{"compound": "DyY2O4Cl", "space_group": "No. 123", "method": "SevenNet-0 (machine-learned potential)", "volume per atom [Å3/atom]": 17}
{"compound": "ScGaAl2Sb4", "space_group": "No. 123", "method": "SevenNet-0 (machine-learned potential)", "volume per atom [Å3/atom]": 25}
{"compound": "MgZnO2", "space_group": "No. 166", "method": "rigid-ion Morse (force field)", "energy per atom referenced to the P4/mmm structure [meV per atom]": -2.31}
{"compound": "mercury(II) chloride", "system": "2D slab, lattice parameters set to CdCl2 values", "method": "PBEsol", "nearest-neighbor distance averaged over all atoms [angstrom]": 2.665, "thickness d from the bottommost to the topmost atom [angstrom]": 3.001, "Hg-site bond length averaged over the 6 nearest neighbours [angstrom]": 2.665}
{"compound": "hafnium germanate", "space_group": "No. 65", "system": "biaxially strained by -0.8% in the (010) plane", "method": "HSE06@PBE", "computed lowest direct band-gap energy E_dir [eV]": 3.562}
{"compound": "TaSbS5", "space_group": "No. 38", "method": "PBEsol", "remark": "doubtful", "DOS near E_F (about ±0.2 eV) [states/eV per atom]": 0.203}
{"compound": "Cd2CaN2", "space_group": "No. 139", "method": "MACE-MPA-0 (machine-learned potential)", "volume per atom [Å3/atom]": 17}
{"compound": "MnGeO4", "space_group": "Cmmm", "method": "PET-OMat-S (machine-learned potential)", "remark": "not the ground state", "lowest q = 0 optical phonon frequency ν_opt (minus sign if imaginary) [cm-1]": 90.25}
{"compound": "HfTiSi2", "space_group": "No. 47", "method": "r²SCAN", "volume per atom [Å3/atom]": 16}
{"compound": "SnSi5C6", "space_group": "No. 5", "method": "PBEsol", "orientationally averaged effective hole mass (harmonic average) [m_0]": 0.518}
{"compound": "Zn3In2S6", "space_group": "No. 156", "system": "biaxially strained by +2.4% in the (0001) plane", "method": "r2SCAN+D4", "strain energy [meV per atom]": 8.977, "direction-averaged in-plane stress σ_ip (positive for tension) [GPa]": 2.673}
{"compound": "TaNbC2", "space_group": "No. 123", "system": "ε_[110] = +0.75%, uniaxial", "method": "PBEsol", "remark": "without LO-TO splitting", "highest Γ-point phonon frequency [cm-1]": 620}
{"compound": "K2TeCl3Br3", "space_group": "No. 160", "method": "PBEsol", "orientationally averaged effective hole mass (harmonic average) [m_0]": 1.526}
{"compound": "AgCl", "space_group": "P63mc", "method": "PET-OMat-S (machine-learned potential)", "G_H [GPa]": 4.95, "aggregate Young's modulus Y (VRH) [GPa]": 14.06, "elastic modulus C11 [GPa]": 37.26, "elastic modulus C12 [GPa]": 27.23, "elastic modulus C13 [GPa]": 24.67, "elastic modulus C33 [GPa]": 36.38, "experimental value": "AgCl (Fm-3m): shear modulus 8.03 GPa (isotropic average of measured elastic constants), Young's modulus 20 GPa"}
{"compound": "BaPbSn2O6", "space_group": "No. 38", "method": "PBE", "average electron effective mass [m_0]": 0.21}
{"compound": "GeSi7", "space_group": "No. 38", "system": "ε_[001] = +1%, uniaxial", "method": "LDA", "computed lowest direct band-gap energy E_dir [eV]": 0.578}
{"compound": "Y6PbSn", "space_group": "No. 123", "method": "PBE", "elastic modulus C33 [GPa]": 72.30, "elastic modulus C44 [GPa]": 28.84}
{"compound": "barium trisulfide", "space_group": "No. 113", "method": "HSE06@PBE", "computed E_g [eV]": 2.4, "experimental value": "BaS3 (P-421m): band gap 2.6 eV (film, 295 K, optical transmission)"}
{"compound": "Fe2PtPd", "space_group": "No. 47", "method": "PET-OMat-S (machine-learned potential)", "lowest q = 0 optical phonon frequency ν_opt (minus sign if imaginary) [cm-1]": 88.70}
{"compound": "Hg2STe", "space_group": "P3m1", "system": "+0.5% biaxial strain in the (0001) plane", "method": "HSE06", "computed E_g [eV]": 0.0}
{"compound": "spinel Y2CdSe4", "method": "PBEsol", "ρ [g/cm3]": 5.132, "nearest-neighbor distance averaged over all atoms [angstrom]": 2.699, "unit-cell edge length a [angstrom]": 11.62, "Cd-site bond length averaged over the 4 nearest neighbours [angstrom]": 2.645, "experimental value": "a = 11.65 Å (spinel)"}
{"compound": "Mn2OS", "space_group": "No. 11", "system": "biaxially strained by -2.4% in the (100) plane", "method": "PBEsol", "remark": "doubtful", "strain energy [meV per atom]": 9.183}
{"compound": "MnZrSiO5", "space_group": "No. 2", "method": "r²SCAN", "net magnetization [μB per atom]": 0.0}
{"compound": "cubic perovskite KZnF3", "space_group": "Pm-3m", "system": "-2.4% uniaxial strain along [001], other dimensions held", "method": "AM05", "mean clamped-ion dielectric constant": 2.369, "long-wavelength refractive index n_∞ averaged over polarisation directions": 1.539, "birefringence Δn (n_e − n_o)": -0.002, "experimental value": "unstrained KZnF3 (Pm-3m): electronic permittivity 2.17 (single crystal, infrared reflectivity at room temperature), refractive index 1.53 (at 589 nm)"}